When LaB6 (lanthanum hexaboride) (Pm-3m, cubic) (at 5 GPa) is calculated with r2SCAN+D3(BJ), the volume is 9.8 Å³ per atom. Experiment gives LaB6 (Pm-3m) at ambient pressure a volume of 10.26 Å³/atom (diffraction).